Computed values

| crystal | space group | case | theory | remark | result | measured |
|---|---|---|---|---|---|---|
| wurtzite BeSe | - | - | r2SCAN+rVV10 | - | compression modulus 81 GPa | BeSe (zinc blende (B3), F-43m): bulk modulus 92.2 GPa (powder, 300 K) |
| orthorhombic ThRu3 | Cmcm | - | GGA-PBEsol | - | heat of formation -0.09 eV/atom | - |
| tetragonal Cs2Mg25Te26 | P-4m2 | - | r2SCAN+rVV10 | - | D_calc 3.87 g/cc; energy above the convex hull of competing phases 27 meV/atom; cohesive energy 3.15 eV/atom | - |
| monoclinic KSc4S6 (001) surface | P2/m | - | r²SCAN | - | γ_surf 0.25 J/m² | - |
| CaMgHf2N4 | R-3m | - | r²SCAN | - | average volume per atom 12.1 Å^3/atom | - |
| SrV4O9 | P4/n | - | r2SCAN+U | the magnetic order is undecided | magnetic moment 0.00 μB per atom | - |
| orthorhombic CaLaSnSbO7 | Imma | ion: O, by: vacancy, directions: 1 | r2SCAN (on a learned potential's structures, which DFT didn't relax again where its forces were small, with any size correction from that potential's own relaxations) | here with no correction for the supercell's size | O vacancy migration barrier along the lowest-energy path 1.36 eV | - |
| BaSnO | P4/nmm | (111) surface | r2SCAN+rVV10 | - | γ_surf 0.28 J/m² | - |
| triclinic (C16H17ONSe)(C16H17O2N) | P1 | (1-10)-oriented surface | r2SCAN+D4 | - | γ_surf 0.09 J/m² | - |
| monoclinic ZnSc5GaAl4O16 | P2_1/m | - | r²SCAN | - | average volume per atom 10.6 Å^3/atom | - |
| orthorhombic LiNi5Sn3 | Cmcm | - | r²SCAN | - | magnetic moment 0.00 μB per atom | - |
| triclinic Hf7WO16 (100) surface | P1 | - | r²SCAN | - | γ_surf 1.46 J/m² | - |
| tetragonal VMo7 | P4/mmm | - | r²SCAN | - | heat of formation -0.06 eV/atom | - |
| LuScC | R3 | - | r²SCAN | - | elastic shear modulus 60 GPa; Young's modulus E 145 GPa | - |
| monoclinic FeCo4Pt4 | C2/m | - | r²SCAN | - | heat of formation -0.12 eV/atom | - |
| tetragonal Ba2Zn2As2O (102) surface | P-4m2 | - | r2SCAN+rVV10 | may be polar | γ_surf 0.66 J/m² | - |
| rhombohedral KPa3P4 | R-3m | - | r²SCAN | - | magnetic moment 0.00 μB per atom | - |
| Zr8Rh4B19 | P-3m1 | - | r²SCAN | - | elastic shear modulus 176 GPa; Young's modulus E 425 GPa | - |
| NiGeO3 | R-3 | (0001) surface | r²SCAN | - | γ_surf 1.01 J/m² | - |
| hexagonal ZrV17B36 | P6/mmm | - | GGA-PBEsol | - | average volume per atom 7.8 Å^3/atom | - |
| monoclinic La4Ga2AsN5 | C2/c | - | r2SCAN+rVV10 | - | heat of formation -1.21 eV/atom | - |
| Sr3SnF2 | Cmcm | - | r2SCAN+rVV10 | - | elastic shear modulus 22 GPa; Young's modulus E 56 GPa | - |
| cubic YHfIr2 (211) surface | Fm-3m | - | r²SCAN | - | electron work function 3.48 eV | - |
| rhombohedral AlF3 | R-3 | - | r²SCAN | - | magnetic moment 0.00 μB per atom | - |
| orthorhombic Ca3Ga2P4 | Pnnm | - | r²SCAN | - | average volume per atom 22.0 Å^3/atom | - |
| BaSr2Mn2O6(SeO3) | P21 | - | r²SCAN | - | heat of formation -2.34 eV/atom | - |
| cubic Sr3NTe (110) surface | Pm-3m | - | r²SCAN | - | electron work function 2.74 eV | - |
| monoclinic Ca2GaAl3O8 (010) surface | Pm | - | r²SCAN | - | γ_surf 1.07 J/m² | - |
| tetragonal Fe4GaAl6 | I4mm | - | r²SCAN | - | average volume per atom 13.6 Å^3/atom | - |
| tetragonal Ta3Fe5Be2 | P4/mbm | - | r²SCAN | - | heat of formation -0.05 eV/atom | - |
| triclinic CuV2O6 | P-1 | - | r2SCAN+U+rVV10 | - | average volume per atom 11.3 Å^3/atom | - |
| trigonal Na2Pd2In (0001) surface | P-3m1 | - | RPBE | on (0001), C next to Na and Pd, O to In and Na | DFT-RPBE CO2 dissociation barrier starting from the gas-phase molecule 0.84 eV; dissociation barrier of adsorbed CO2 (RPBE) 1.62 eV; RPBE energy of the CO2 dissociation transition state relative to the gas-phase molecule and clean surface 0.84 eV; RPBE dissociative adsorption energy of CO2 (adjacent fragments) 0.46 eV | - |